Task: estimate the HSE06+BSE result for BaSiP2O8 [C2/m, #12] (-3% strain along [010], no Poisson relaxation).
Answer: refractive index at 589 nm with excitons 1.735

Q: What does HSE06+BSE give for C [Fd-3m] (+1.2% uniaxial strain along [111])?
A: The refractive index at 589 nm with excitons is 2.509.
Experiment gives unstrained C (diamond, Fd-3m) a refractive index of 2.42 (at 514.5 nm).

Task: estimate the HSE06+BSE result for MgBe3O4 [P6_3mc, #186].
Answer: refractive index at 589 nm with excitons 1.772

Q: What does G0W0+BSE give for RbGaO2 [I-42d, #122]?
A: The refractive index at 589 nm with excitons is 1.791.

Q: What does G0W0+BSE give for ScInAlN3 [P3m1, #156] (-1% (0001) biaxial strain)?
A: The refractive index at 589 nm with excitons is 2.840.

Task: estimate the G0W0+BSE result for CaZn2PCl3 [Pm, #6].
Answer: refractive index at 589 nm with excitons 2.129

Task: estimate the HSE06+BSE result for HfPtSi [F-43m, #216] (7.5 GPa).
Answer: refractive index at 589 nm with excitons 4.381

Q: What does HSE06+BSE give for monoclinic CaGe2O5 (under uniaxial strain of -3% in the [010] direction)?
A: The refractive index at 589 nm with excitons is 1.943.

Task: estimate the HSE06+BSE result for Na3TeF [Pm-3m, #221] (-2.4% (001) biaxial strain).
Answer: refractive index at 589 nm with excitons 2.366

Task: estimate the HSE06+BSE result for zinc-blende BeS [F-43m, #216] ((111) plane strained biaxially by +2%, remaining dimensions unchanged).
Answer: refractive index at 589 nm with excitons 2.492

Q: What does G0W0+BSE give for GaAl2N3 [Immm, #71]?
A: The refractive index at 589 nm with excitons is 2.370.
When GaAl2N3 (alloy, P63mc) is measured, the refractive index is 2.211 (film, along c, prism coupling at 632.8 nm).

Task: estimate the HSE06+BSE result for ordered Mg0.25Cd0.25Zn0.5S [P-42m, #111].
Answer: refractive index at 589 nm with excitons 2.571

Task: estimate the HSE06+BSE result for ZnTa2O6 [Imm2, #44].
Answer: refractive index at 589 nm with excitons 2.409

Task: estimate the HSE06+BSE result for ZnGa2O4 [Cmcm] (on the lattice of ZnAl2O4).
Answer: refractive index at 589 nm with excitons 1.981
In the lab, unstrained ZnGa2O4 (spinel, Fd-3m) shows a refractive index of 1.936 (single crystal, at 800 nm, ellipsometry).

Q: What does HSE06+BSE give for GaSeF [R3m] (at 6 GPa)?
A: The refractive index at 589 nm with excitons is 2.491.

Q: What does HSE06+BSE give for MgAl2GeO6 [R3, #146]?
A: The refractive index at 589 nm with excitons is 1.885.

Task: estimate the HSE06+BSE result for BaSrCaB2O6 [Cm, #8].
Answer: refractive index at 589 nm with excitons 1.883

Q: What does HSE06+BSE give for Mg4Si3GeN8 [P1]?
A: The refractive index at 589 nm with excitons is 2.190.

Task: estimate the HSE06+BSE result for NiAs-type MgSe.
Answer: refractive index at 589 nm with excitons 2.794
In the lab, MgSe (phase not stated) shows a refractive index of 2.44 (at 589 nm).

Task: estimate the HSE06+BSE result for beta-Si3N4 (-2.25% strain along [11-20], no Poisson relaxation).
Answer: refractive index at 589 nm with excitons 2.137
As measured, unstrained Si3N4 (β, P63/m) has a refractive index of 2.05 (at 589 nm, in the basal plane).

Q: What does HSE06+BSE give for Lu3YO6 [P3m1]?
A: The refractive index at 589 nm with excitons is 2.142.

Q: What does HSE06+BSE give for ordered Cd0.5Zn0.5Sc2O4 [F-43m, #216] (same cell size and shape as CdZnIn4O8)?
A: The refractive index at 589 nm with excitons is 2.139.

Task: estimate the HSE06+BSE result for AlBN2 [R3m, #160] (+1.6% strain along [0001], no Poisson relaxation).
Answer: refractive index at 589 nm with excitons 2.283

Task: estimate the G0W0+BSE result for Ca2SnO4 [Pbam, #55].
Answer: refractive index at 589 nm with excitons 1.980

Q: What does HSE06+BSE give for YLuO3 [Pnma, #62] (+1.5% (001) biaxial strain)?
A: The refractive index at 589 nm with excitons is 2.085.

Task: estimate the HSE06+BSE result for Si2N2O [Cmc21].
Answer: refractive index at 589 nm with excitons 1.921
As measured, it has a refractive index of 1.85 (sinoite, at 589 nm, greatest principal value).

Task: estimate the HSE06+BSE result for lithium niobate-type ZnGeO3 (+5.4% shear, axes [1-100] and [11-20]).
Answer: refractive index at 589 nm with excitons 2.080

Q: What does HSE06+BSE give for CdSiN2 [I-42d, #122] (15 GPa)?
A: The refractive index at 589 nm with excitons is 2.318.

Task: estimate the HSE06+BSE result for HfSnO4 [P2/c, #13].
Answer: refractive index at 589 nm with excitons 2.041

Q: What does G0W0+BSE give for Rh2O3(II)-type Ga2O3 (under uniaxial strain of +2% in the [001] direction)?
A: The refractive index at 589 nm with excitons is 2.042.
In experiments on unstrained Ga2O3 (β, C2/m), the refractive index is 1.89.

Task: estimate the G0W0+BSE result for BaSiN2 [I-42d, #122].
Answer: refractive index at 589 nm with excitons 2.527

Task: estimate the HSE06+BSE result for Mg2CdZnO4 [R-3m] (at 15 GPa).
Answer: refractive index at 589 nm with excitons 1.978